{"formula": "K6SBr2Cl2", "sg": "#12", "xc": "r2SCAN+rVV10", "volume [Å³/atom]": 36.5}
{"formula": "CuCrRhSe4", "sg": "#74", "xc": "r²SCAN", "volume [Å³/atom]": 19.6}
{"formula": "Rb2CrF5", "sg": "Pnma", "experiment": "volume 16.11 Å³/atom (diffraction)", "xc": "r2SCAN+U", "volume [Å³/atom]": 16.1}
{"formula": "Zr2FeCo", "sg": "#123", "xc": "r²SCAN", "volume [Å³/atom]": 16.4}
{"formula": "La2RhP", "sg": "#38", "xc": "r²SCAN", "volume [Å³/atom]": 24.5}
{"formula": "Ba6Ru3O14", "sg": "P3", "xc": "r²SCAN", "volume [Å³/atom]": 17.9}
{"formula": "Ag5PTe2S4", "sg": "#38", "xc": "r²SCAN", "volume [Å³/atom]": 23.1}
{"formula": "CaCuMnTe3", "sg": "#11", "xc": "r2SCAN+rVV10", "volume [Å³/atom]": 25.4}
{"formula": "CsNa2AuO2", "sg": "Pnnm", "xc": "r²SCAN", "volume [Å³/atom]": 19.9}
{"formula": "TaNiPd2", "sg": "#139", "xc": "r²SCAN", "volume [Å³/atom]": 14.2}
{"formula": "MnNi5Se", "sg": "#123", "xc": "r²SCAN", "volume [Å³/atom]": 12.3}
{"formula": "Mg2Ru2As", "sg": "#127", "xc": "r²SCAN", "volume [Å³/atom]": 16.6}
{"formula": "TiAu3Zn5", "sg": "#193", "xc": "r²SCAN", "volume [Å³/atom]": 15.6}
{"formula": "Ba3CaRu2O9", "sg": "P-3m1", "experiment": "Ba3CaRu2O9 (P63/mmc): volume 14.64 Å³/atom (diffraction)", "xc": "r²SCAN", "volume [Å³/atom]": 14.0}
{"formula": "TiCoNiZn", "sg": "#216", "xc": "r²SCAN", "volume [Å³/atom]": 12.3}
{"formula": "CsPbFe2Br8", "sg": "#8", "xc": "r2SCAN+U+rVV10", "volume [Å³/atom]": 36.1}
{"formula": "C39H31NO4S", "sg": "#1", "xc": "r2SCAN+rVV10", "volume [Å³/atom]": 9.8}
{"formula": "Ca2(O2)Cl3", "sg": "C2/m", "xc": "r²SCAN", "volume [Å³/atom]": 22.0}
{"formula": "Dion–Jacobson RbLaNb2O7", "sg": "#123", "xc": "r²SCAN", "volume [Å³/atom]": 15.3}
{"formula": "CsIrP4O12", "sg": "P21", "xc": "r²SCAN", "volume [Å³/atom]": 14.4}
{"formula": "Sc6Zn3Al", "sg": "#11", "xc": "r²SCAN", "volume [Å³/atom]": 19.9}
{"formula": "Sm2DyYN4", "sg": "P2/m", "xc": "r²SCAN", "volume [Å³/atom]": 15.4}
{"formula": "Rb2NbS3", "sg": "#2", "xc": "r2SCAN+rVV10", "volume [Å³/atom]": 31.4}
{"formula": "Li2Ba6Pb3(P4O13)2(P2O7)2", "sg": "P-1", "experiment": "volume 14.18 Å³/atom (293 K, diffraction)", "xc": "r²SCAN", "volume [Å³/atom]": 14.4}